Computed values

| Formula | Symmetry | Case | experiment | Functional | Computed electronic band gap [eV] |
|---|---|---|---|---|---|
| In3AlP2Sb2 | Pmm2 | same cell size and shape as In3AlP2As2 | - | LDA | 0.4 |
| YCu4Ag | F-43m | same cell size and shape as YPd4Ag | - | HISS | 0.0 |
| rock-salt BaO | Fm-3m | - | band gap = 3.95 eV | PBEsol | 1.8 |
| CsRbCaH4 | I4mm | - | - | HSE06 | 4.2 |
| Cu2ZnSiSe2Te2 | C2 | - | - | LDA | 0.2 |
| titanium dioxide(B) | - | - | band gap = 3.0 eV (TiO2 (B), n-type) | AM05 | 2.8 |
| YTiPt4Al2 | P-6m2 | - | - | SCAN | 0.0 |
| CuI (copper(I) iodide) | F-43m | same cell size and shape as CuAt | unstrained CuI (F-43m): band gap = 3.12 eV | HSE06 | 2.4 |